crystal  symmetry  system  method  result  experiment
Nb5C2N3  Immm  (001) in-plane biaxial strain of -2.4%  PET-OMAD-S (machine-learned potential)  cell volume per atom 10.5 A^3/atom  -
scandium aluminate  R3c  -  DFT (LDA)  crystal density 4.217 g/cm^3; average nearest-neighbour interatomic distance 1.893 angstrom; unit-cell edge length a 5.019 angstrom; c 12.99 angstrom; average distance from the Sc site to its 6 nearest neighbors 2.104 angstrom  ScAlO3 (perovskite, Pnma): density = 4.28 g/cm³
cesium dichloroiodide  R-3m  -  PBE+D3  cell volume per atom 38.1 A^3/atom  volume = 35.27 Å³/atom (diffraction)
PdPt3Ge2Si2  Pm  (001) in-plane biaxial strain of -1.2%  DFT-PBE  calculated bandgap energy 0.00 eV  -